{"compound": "HgMgTe2", "space_group": "I-42d", "method": "r²SCAN+rVV10", "heat of formation [eV atom⁻¹]": -0.6}
{"compound": "MgPd2Si", "space_group": "Pnma", "method": "r²SCAN+rVV10", "heat of formation [eV atom⁻¹]": -0.7}
{"compound": "Ca2IrO6Ru", "space_group": "C2/m", "method": "DFT-r2SCAN", "heat of formation [eV atom⁻¹]": -2.0}
{"compound": "L21 AlHfNi2", "measured": "formation enthalpy = -232.8 kJ/mol (high-temperature direct synthesis calorimetry)", "method": "DFT-r2SCAN", "heat of formation [eV atom⁻¹]": -0.6}
{"compound": "As4BrLa5", "space_group": "I4/m", "method": "r²SCAN+rVV10", "heat of formation [eV atom⁻¹]": -1.9}
{"compound": "CrO6PrTe", "space_group": "P-31c", "method": "r²SCAN+U", "heat of formation [eV atom⁻¹]": -2.4}
{"compound": "Ba3Ca2Si2N6", "space_group": "C2/c", "method": "DFT-r2SCAN", "heat of formation [eV atom⁻¹]": -1.2}
{"compound": "F6LiRb2Sc", "space_group": "Fm-3m", "method": "DFT-r2SCAN", "heat of formation [eV atom⁻¹]": -3.6}
{"compound": "LiMnO4V", "space_group": "Cmcm", "method": "r²SCAN+U", "heat of formation [eV atom⁻¹]": -2.4}
{"compound": "SiVZr", "space_group": "P4/nmm", "method": "r²SCAN+D4", "heat of formation [eV atom⁻¹]": -0.8}
{"compound": "Al2Cd3Ge3O12 garnet", "method": "DFT-r2SCAN", "heat of formation [eV atom⁻¹]": -2.1}
{"compound": "Al7InN8", "space_group": "Cm", "method": "DFT-r2SCAN", "heat of formation [eV atom⁻¹]": -1.4}
{"compound": "AgRhTm4", "space_group": "F-43m", "method": "DFT-r2SCAN", "heat of formation [eV atom⁻¹]": -0.5}
{"compound": "CNTa2", "space_group": "P4/mmm", "method": "DFT-r2SCAN", "heat of formation [eV atom⁻¹]": -0.8}
{"compound": "HP3-S2Si", "measured": "S2Si (Ibam): formation enthalpy = -250.6 kJ/mol (298 K)", "method": "r²SCAN+rVV10", "heat of formation [eV atom⁻¹]": -0.7}
{"compound": "CaO4Rh2", "space_group": "Pnma", "method": "DFT-r2SCAN", "heat of formation [eV atom⁻¹]": -1.7}